Computed values

When NiBa2O4 in I4/mmm, tetragonal is calculated with r²SCAN, the density of states within about 0.4 eV of the Fermi energy is 0.927 states/eV per atom.
We ran BEEF-vdW on Ni replacing Cu (Ni(Cu)) in Ga2CuAuO4 in P-6m2, hexagonal (site fraction 1/4) and found that its computed HOMO-LUMO energy gap ΔEHL is 0.000 eV.
We ran r²SCAN on BaSiGe in P2/c, monoclinic and found that its density of states within about 0.4 eV of the Fermi energy is 0.209 states/eV per atom.
We ran r²SCAN on the (100) surface of BeGeN2 in Pna2_1, orthorhombic (slab thickness = 12.9 Å) (remark: doubtful: the cell isn't fully relaxed) and found that its surface formation energy is 2.2 J m⁻².
When the (010) surface of NiVGe in Pnma, orthorhombic (slab thickness = 7.2 Å) is calculated with r²SCAN (remark: doubtful), the average nearest-neighbor distance is 2.386 Å, the distance between the top and bottom atomic planes of the slab is 5.947 Å and the smallest interatomic separation is 2.280 Å.
We ran SCAN on Sn substituting for Hf in Hf3N in P6322 (1 in 18) and found that its density of states within about 0.4 eV of the Fermi energy is 0.501 states/eV per atom.
When the (100) surface of NaAg2AsO4 in I-42m (9.9 Å film) is calculated with r²SCAN, the CBM depth below vacuum is 4.8 eV.
When N replacing P (N(P)) (next to 3 Al and 1 In) in Al2InP2Sb in Cm, monoclinic (site fraction 1/12) is calculated with r²SCAN, the ΔE_sub is 0.7 eV.
When Br replacing S (Br(S)) (site 1 of 3) in Ga2In2S3Te in P3m1, trigonal (site fraction 1/12) is calculated with r2SCAN+D3(BJ), the length of lattice vector a is 3.875 Å, the c lattice constant is 16.36 Å, the average distance from the dopant site to its 3 nearest neighbors is 2.787 Å and the relative change in volume per atom is 0.969 %.
We ran HSE12 on the (100) surface of Fe4Pd5 in I4/mmm (8.0 Å film) and found that its density of states within about 0.2 eV of the Fermi energy is 0.289 states/eV per atom, its spin polarisation in the vicinity of the Fermi level is -29.02 % and its largest local magnetic moment (spin contribution) is 3.656 μ_B.
We ran WC on the (110) surface of PdCoV2 in P4/mmm, tetragonal (slab thickness = 7.4 Å) (remark: doubtful: it includes the strain energy of another functional's geometry) and found that its surface formation energy is 2.7 J m⁻².
We ran PBEsol+DMFT on Mg replacing As (Mg(As)) in tetragonal Cu3AsS4 (site fraction 1/4) and found that its largest local d moment surviving at long times in the paramagnet is 0.013 μ_B and its maximum instantaneous local moment of a d shell is 0.359 μ_B.
When a neutral missing Ni atom (v(Ni)) in Bi2NiO6 in Pnnm, orthorhombic (36 atoms per supercell) is calculated with LDA, the density of states within about 0.4 eV of the Fermi energy is 0.269 states/eV per atom.
We ran r2SCAN+D3(BJ) on As replacing Sb (As(Sb)) (site 1 of 3) in hexagonal Sb2Te (site fraction 1/24) and found that its length of lattice vector a is 4.289 Å, its c lattice constant is 17.76 Å, its average distance from the dopant site to its 3 nearest neighbors is 2.743 Å and its relative change in volume per atom is -0.874 %.
When Ni replacing Ir (Ni(Ir)) in a sheet of IrSF (site fraction 1/12) is calculated with r²SCAN, the computed widest band gap in the vicinity of the Fermi level is 1.268 eV.
When Ga substituting for In (next to 2 In, 6 La and 4 Rh) in La2Rh2In3 in C2/m (8.33% Ga) is calculated with rMS-RPBEl, the density of states within about 0.4 eV of the Fermi energy is 0.626 states/eV per atom.
We ran r²SCAN on Ca2TaPt3Si4 in P-4m2 and found that its density of states within about 0.4 eV of the Fermi energy is 0.372 states/eV per atom.
When the (110) surface of BaAsF in Cmcm, orthorhombic (slab thickness = 8.5 Å) is calculated with PBEsol, the work function Φ is 2.1 eV.
We ran rev-vdW-DF2 on Hf2PdSi2 in C2/m (remark: doubtful: it includes the strain energy of another functional's geometry) and found that its formation energy from the elements is -0.9 eV atom⁻¹.
We ran HSE06 on the (110) surface of Ag5ZrSc4 in P4/mmm, tetragonal (slab thickness = 4.7 Å) and found that its computed band gap Eg is 0.0 eV.
We ran SCAN+rVV10 on a neutral missing Ti atom (v(Ti)) in TiCa2O4 in Fddd, orthorhombic (vs. pure elements, 28 atoms/cell) (remark: doubtful: it includes the strain energy of another functional's geometry) and found that its energy of formation is 15.6 eV.
We ran PET-OMat-S (machine-learned potential) on the (11-20) surface of Na2K3RbAs2 in P3m1, trigonal (slab thickness = 8.0 Å) and found that its surface formation energy is 0.3 J m⁻².
When the (11-20) surface of ScZrP2 in R-3m (9.2 Å film) is calculated with PET-OMAD-S (machine-learned potential), the surface formation energy is 1.7 J m⁻².
When a neutral Rb-on-Fr antisite in FrRbSb3 in Fmmm (30-atom cell, from the pure elements) is calculated with vdW-DF-cx (remark: doubtful: it includes the strain energy of another functional's geometry), the energy of formation is 0.1 eV.
When the (11-20) surface of NiSiP2 in P3m1, trigonal (slab thickness = 6.9 Å) is calculated with TASK, the density of states within about 0.2 eV of the Fermi energy is 0.485 states/eV per atom.
When In5N2P3 in Cm, monoclinic is calculated with PBEsol (remark: without LO-TO splitting), the highest-frequency Γ mode without LO–TO splitting is 517 cm-1.
When GaAl2As3 in P3m1 is calculated with r²SCAN, the average volume per atom is 23 Å^3/atom.
We ran PBEsol on the (001) surface of CoYbO3 in Pnma, orthorhombic (slab thickness = 10.0 Å) (remark: 4f levels left out) and found that its CBM depth below vacuum is 4.8 eV.
We ran r²SCAN on Ni replacing Sc (Ni(Sc)) in thortveitite (scandium disilicate) in C2/m, monoclinic (site fraction 1/6) and found that its computed widest band gap in the vicinity of the Fermi level is 2.486 eV and its computed HOMO-LUMO energy gap ΔEHL is 0.393 eV.
We ran HSE06 on the (110) surface of Cu2AgAu3 in P4/mmm, tetragonal (slab thickness = 8.0 Å) (remark: doubtful) and found that its density of states within about 0.2 eV of the Fermi energy is 0.273 states/eV per atom.
We ran r²SCAN on a neutral Pd vacancy (site 4 of 4) in YNb2Pd9 in I4/mmm (24-atom cell, from the pure elements) and found that its energy of formation is 2.0 eV.
We ran r2SCAN+D3(BJ) on a sheet of PtTe2 in C2/m (3 layers) and found that its work function Φ is 4.5 eV. Measurements on PtTe2 (1T, P-3m1) find a work function of 4.65 eV (single crystal, (001) face, ultraviolet photoelectron spectroscopy).